With DFT (PBEsol), we obtain for TaSi6CGe6 (R3m) a mean density of states in a window of roughly ±0.4 eV centred on EF of 0.278 states/eV per atom.
When unstrained ZnSiO3 (C2/c) is measured, the volume is 11.05 Å³/atom (diffraction). Calculations on ilmenite-type zinc metasilicate (R-3) (+2.4% uniaxial strain along [0001]) with hybrid DFT (HSE06) yield a volume per atom of 9 Å3/atom.
Calculations on Mg3SnSi2O8 (C2/m) (-2% biaxial strain in the (100) plane) with DFT (PBEsol) yield a CBM effective mass of 2.06 m_e.
With hybrid DFT (HSE06), we obtain for NaCrS2 (sodium chromium disulfide) (P-3m1) a heat of formation of -1.2 eV/atom.
Calculations on CoTi4Zr (P4/mmm) with PBEsol+SOC yield a computed bandgap of 0.0 eV.
With DFT (PBEsol), we obtain for BaAuAg (C2/m) (-2.25% uniaxial strain along [100], other dimensions held) (remark: doubtful: the cells may differ in a second way, such as a distortion that only some of them made, so their differences needn't come from the stated change) a mean density of states in a window of roughly ±0.2 eV centred on EF of 0.354 states/eV per atom, a strain energy per atom of 1.247 meV per atom and a uniaxial stress σ (positive in tension) of 0.024 GPa.
With WC, we obtain for Y5CN4 (I4/m) (on the lattice of Sc5CN4) a mean density of states in a window of roughly ±0.2 eV centred on EF of 0.302 states/eV per atom.
Calculations on Ti2Zr2O (P4/mmm) (-1.6% biaxial strain in the (110) plane) with WC yield a mean density of states in a window of roughly ±0.2 eV centred on EF of 1.150 states/eV per atom.
Calculations on C2H6N10S2 (P-1) (+1% biaxial strain in the (001) plane, other dimensions held) with r2SCAN+D3(BJ) yield a strain energy per atom of 0.383 meV per atom and an average of the two in-plane principal stresses (tension taken as positive) of 0.587 GPa.
With PET-OMat-S (machine-learned potential), we obtain for Cu8Co (I4/mmm) (remark: without LO-TO splitting) a highest Γ-point phonon frequency of 229 cm⁻¹.
With DFT (PBEsol), we obtain for Rh2CrAg (P4/mmm) (on the lattice of MgCrRh2) (remark: doubtful: a control may not isolate what it is meant to, or may not be quite as described) an elastic tensor component C11 of 193.9 GPa, an elastic tensor component C12 of 245.1 GPa, an elastic tensor component C13 of 209.5 GPa, an elastic tensor component C33 of 229.9 GPa and an elastic tensor component C44 of 121.3 GPa.
With DFT (r2SCAN), we obtain for cubic Ba2BiTaO6 (Fm-3m) (at 2.5 GPa) a directional harmonic mean hole mass ⟨1/mh*⟩⁻¹ of 0.353 m_e.
Calculations on ZnPtVLi (F-43m) with PET-OMat-S+D3(BJ) (machine-learned potential) yield a VRH shear modulus G of 65.30 GPa, a VRH Young's modulus of 173.4 GPa, an elastic tensor component C11 of 204.9 GPa, an elastic tensor component C12 of 149.9 GPa, an elastic tensor component C44 of 115.0 GPa and a Poisson's ratio from the Hill-averaged bulk and shear moduli of 0.328.
With SevenNet-0+D3(BJ) (machine-learned potential), we obtain for Ca2InSbO6 (R3) a heat of formation of -2.3 eV/atom.
With SCAN, we obtain for AlAu6Y2 (C2/m) (remark: doubtful: it includes the strain energy of another functional's geometry) a heat of formation of -0.9 eV/atom.
With DFT (r2SCAN), we obtain for Cu2Au9Mn (P4/mmm) (at 10 GPa) a dilatation ΔV/V of -5.541 %.